PET-OMAD-S (machine-learned potential) run on B2 Ga1 N2 P1 in Imm2 (remark: doubtful: it relaxed to a cell whose proportions differ from the given one's by over 8%; without LO-TO splitting) finished: highest phonon wavenumber at q = 0 (without LO–TO splitting) = 1254 cm-1
BKS (force field) run on SiO₂ (silica) in Pna2₁, ε_[001] = -0.8%, uniaxial (remark: doubtful: it relaxed to a cell whose proportions differ from the given one's by over 8%; without LO-TO splitting) finished: highest phonon wavenumber at q = 0 (without LO–TO splitting) = 1271 cm-1 [experimental value: unstrained SiO2 (P42/mnm): highest zone-centre phonon 966.2 cm⁻¹ (Raman)]
Stillinger-Weber (force field) run on ordered Cd₀.₂₅Zn₀.₇₅Se₀.₇₅Te₀.₂₅ in Pmm2 (remark: without LO-TO splitting) finished: highest phonon wavenumber at q = 0 (without LO–TO splitting) = 319 cm-1
MACE-MPA-0 (machine-learned potential) run on AgGaSn in I4mm (remark: without LO-TO splitting) finished: highest phonon wavenumber at q = 0 (without LO–TO splitting) = 103 cm-1
PBE run on rock-salt strontium oxide, 20 GPa (remark: without LO-TO splitting) finished: highest phonon wavenumber at q = 0 (without LO–TO splitting) = 298 cm-1 [experimental value: SrO (Fm-3m) at ambient pressure: highest zone-centre phonon 227 cm⁻¹ (infrared dielectric response)]
PBE run on ReO3-type tungsten trioxide, +1% equibiaxial strain in (001) (remark: without LO-TO splitting) finished: highest phonon wavenumber at q = 0 (without LO–TO splitting) = 557 cm-1
r²SCAN run on scrutinyite-type tin dioxide, -2.25% strain along [100], no Poisson relaxation (remark: without LO-TO splitting) finished: highest phonon wavenumber at q = 0 (without LO–TO splitting) = 769 cm-1 [experimental value: unstrained SnO2 (rutile, P42/mnm): highest zone-centre phonon 782 cm⁻¹ (single crystal, B2g)]
LDA run on Hf5 N8 Si1 in I4̄ (remark: without LO-TO splitting) finished: highest phonon wavenumber at q = 0 (without LO–TO splitting) = 818 cm-1
PBE+D4 run on ordered InP₀.₅As₀.₂₅Sb₀.₂₅ in P4̄m2 (remark: without LO-TO splitting) finished: highest phonon wavenumber at q = 0 (without LO–TO splitting) = 305 cm-1
MACE-MPA-0 (machine-learned potential) run on As1 Bi1 K4 O5 in Amm2 (remark: without LO-TO splitting) finished: highest phonon wavenumber at q = 0 (without LO–TO splitting) = 751 cm-1
PET-MAD-S 1.6 (machine-learned potential) run on ordered SnTeSe₀.₅S₀.₅ in Pm (remark: without LO-TO splitting) finished: highest phonon wavenumber at q = 0 (without LO–TO splitting) = 272 cm-1
PET-OMAD-S (machine-learned potential) run on As2 Cu4 Hf3 in P6̄2m (remark: without LO-TO splitting) finished: highest phonon wavenumber at q = 0 (without LO–TO splitting) = 239 cm-1
PBE run on InSb (indium antimonide) (remark: without LO-TO splitting) finished: highest phonon wavenumber at q = 0 (without LO–TO splitting) = 164 cm-1 [experimental value: highest zone-centre phonon 179.6 cm⁻¹ (zincblende, 300 K, polarized micro-Raman)]
MACE-MPA-0 (machine-learned potential) run on ordered GeZr₀.₅Ti₀.₅O₃ in Pmm2 (remark: without LO-TO splitting) finished: highest phonon wavenumber at q = 0 (without LO–TO splitting) = 815 cm-1
r2SCAN+D4 run on ordered GaTe₀.₂₅Se₀.₂₅S₀.₅, 2D sheet (remark: without LO-TO splitting) finished: highest phonon wavenumber at q = 0 (without LO–TO splitting) = 342 cm-1
MACE-MPA-0 (machine-learned potential) run on Ir2NiAgAl8 in C222 (remark: without LO-TO splitting) finished: highest phonon wavenumber at q = 0 (without LO–TO splitting) = 335 cm-1
PET-OMat-S (machine-learned potential) run on ordered Ge₀.₃₇₅Si₀.₆₂₅ in Pmm2, +2% equibiaxial strain in (001) (remark: without LO-TO splitting) finished: highest phonon wavenumber at q = 0 (without LO–TO splitting) = 466 cm-1
PET-OMAD-S+D3(BJ) (machine-learned potential) run on Pd1 Pt1 S2 Se2, 2D sheet, uniaxial strain ε_xx = +0.75%, x ∥ shortest lattice vector (remark: without LO-TO splitting) finished: highest phonon wavenumber at q = 0 (without LO–TO splitting) = 426 cm-1
PBEsol run on Mg2C in Fm-3m, -3.6% uniaxial strain along [001] (remark: without LO-TO splitting) finished: highest phonon wavenumber at q = 0 (without LO–TO splitting) = 434 cm-1
PET-OMat-S (machine-learned potential) run on CuSbS₂ (copper antimony disulfide) in R3̄m (remark: without LO-TO splitting) finished: highest phonon wavenumber at q = 0 (without LO–TO splitting) = 245 cm-1 [experimental value: CuSbS2 (orthorhombic chalcostibite, Pnma): highest zone-centre phonon 332 cm⁻¹ (film, Raman spectroscopy)]
EAM (force field) run on Co1 Cu1 in C2/m (remark: without LO-TO splitting) finished: highest phonon wavenumber at q = 0 (without LO–TO splitting) = 303 cm-1
rev-vdW-DF2 run on tetradymite-type Bi₂SeTe₂ (remark: without LO-TO splitting) finished: highest phonon wavenumber at q = 0 (without LO–TO splitting) = 146 cm-1 [experimental value: highest zone-centre phonon 154.6 cm⁻¹ (ordered tetradymite, quintuple layers Te-Bi-Se-Bi-Te, single crystal, 10 K, Raman scattering)]
PET-OMat-S (machine-learned potential) run on galena (lead sulfide) in Fm3̄m, -1.5% equibiaxial strain in (001) (remark: without LO-TO splitting) finished: highest phonon wavenumber at q = 0 (without LO–TO splitting) = 76 cm-1 [experimental value: unstrained PbS (Fm-3m): highest zone-centre phonon 65.04 cm⁻¹ (300 K, zone-centre TO phonon)]
PBE run on ordered AlAs₀.₅Sb₀.₅ in P4̄m2, +2% equibiaxial strain in (001) (remark: without LO-TO splitting) finished: highest phonon wavenumber at q = 0 (without LO–TO splitting) = 336 cm-1
PBE run on ordered Mg₀.₅Cd₀.₅S₀.₅Te₀.₅ in R3m, +0.5% equibiaxial strain in (112̄0) (remark: without LO-TO splitting) finished: highest phonon wavenumber at q = 0 (without LO–TO splitting) = 255 cm-1
PET-OMAD-S (machine-learned potential) run on Cd1 O3 Zn2 in P6₃mc (remark: without LO-TO splitting) finished: highest phonon wavenumber at q = 0 (without LO–TO splitting) = 563 cm-1
PBEsol run on LiAlS2 in R3m, on the lattice of LiAlSe2 (remark: without LO-TO splitting) finished: highest phonon wavenumber at q = 0 (without LO–TO splitting) = 533 cm-1
PET-OMat-S+D3(BJ) (machine-learned potential) run on Hf3 S5 Te1, 2D sheet, in-plane ε_xx = ε_yy = +6% (remark: without LO-TO splitting) finished: highest phonon wavenumber at q = 0 (without LO–TO splitting) = 297 cm-1
PBEsol run on GeSSe, sheet, +3% biaxial strain in its plane (remark: without LO-TO splitting) finished: highest phonon wavenumber at q = 0 (without LO–TO splitting) = 356 cm-1
PBE run on Cs₂SnBr₆ (cesium hexabromostannate) in Fm3̄m, at the lattice parameters of Cs₂SnI₆ (remark: without LO-TO splitting) finished: highest phonon wavenumber at q = 0 (without LO–TO splitting) = 190 cm-1
PBE+D3 run on In3GaSb4 in P-43m (remark: doubtful; without LO-TO splitting) finished: highest phonon wavenumber at q = 0 (without LO–TO splitting) = 173 cm-1
PET-MAD-S 1.6 (machine-learned potential) run on Cl1 Cu1 Ga1 P1 in R3m, ε_[0001] = +4.5%, uniaxial (remark: without LO-TO splitting) finished: highest phonon wavenumber at q = 0 (without LO–TO splitting) = 398 cm-1